Formula; Space group; System; Method; Remark; Result; measured
BaLaNb2O3N3; P1; (01-1) surface; r2SCAN; -; surface energy γ 1.29 J m-2; -
Ag₅CuO₈; P1̄, no. 2; -; r2SCAN+U; -; B0 85 GPa; -
GaSb₃O₆; P2₁/c, no. 14; -; r2SCAN+rVV10; -; energy relative to the most stable decomposition products 30 meV atom⁻¹; -
chalcopyrite zinc silicon diarsenide; -; -; an independent-particle absorption spectrum (r2SCAN+rVV10, shifted to HSE06's gap); -; "theoretical optical absorption edge minus bandgap 0.51 eV; birefringence value (Δn) at λ = 589 nm 0.100; real refractive index (589 nm) 3.72"; refractive index = 3.1 (experimental value quoted from a compilation)
MgAs₄; P4₁2₁2, no. 92; temperature: 300, bands: hse06, carriers: holes, doping: 19; strained cells' stresses (r2SCAN); -; longitudinal modulus CL as entered in AMSET 90 GPa; -
YMo(BO3)2; R-3; -; r2SCAN; -; "orientationally averaged coefficient of linear thermal expansion αL at 300 K from fully quasiharmonic r²SCAN calculations 2.9 ppm/°C; proportion of the positive part of the thermal expansion coefficient α at 300 K cancelled by phonons with Grüneisen parameter γ < 0, from the r2SCAN functional 22 %"; -
K4Ga4Ge12Si7; P-43n; -; r2SCAN; -; magnetic moment 0.00 Bohr magnetons per atom; -
LiSrS; P4/nmm, no. 129; -; r2SCAN; -; B0 30 GPa; -
AgCoPtO₄; Imma, no. 74; (011)-oriented surface, treated as non-magnetic; r2SCAN; may be polar; surface energy γ 1.70 J m-2; -
Mg₂InB₂; P6₃/mmc, no. 194; -; r2SCAN; -; atomic volume 14.4 Å³/atom; -
CsYMgS3; Cmcm; -; r2SCAN+rVV10; -; magnetic moment 0.00 Bohr magnetons per atom; -
BeB₁₁C₃; Cm, no. 8; -; r2SCAN; -; B0 246 GPa; -
InP₆N₁₁; Cm, no. 8; -; HSE06; -; "theoretical lowest direct bandgap 4.28 eV; density 3.86 g/cm³; energy relative to the most stable decomposition products -24 meV atom⁻¹"; -
LiNiAl₄As₂; R3̄m, no. 166; -; r2SCAN; -; magnetic moment 0.00 Bohr magnetons per atom; -
Cs₂KSb; P6₃/mmc, no. 194; temperature: 300, bands: hse06, carriers: holes, doping: 19; phonons at Γ and the response to a field (r2SCAN+rVV10); -; "static dielectric constant used in AMSET 9.9; polar phonon effective energy ħω_eff 12 meV"; -
PbSn₃Se₄; P2₁/m, no. 11; -; AMSET without the carriers' screening of phonons (r2SCAN's bands fitted to HSE06's, with spin-orbit coupling); -; "relative contribution of polar optical phonons to electron scattering in the pure crystal at 900 K 86 %; AMSET peak σS² along the most favourable axis divided by σS² along the least favourable axis at equal n-type doping and 900 K 3.0; maximum n-type power factor along the best axis at 900 K (AMSET) 38.9 μW/(cm K²); AMSET n-type conductivity at 900 K for n = 10¹⁹ cm⁻³ 23 S/cm; electron drift mobility μ computed using AMSET at a carrier density of 10¹⁹ cm⁻³ and 900 K 14 cm2/V·s"; -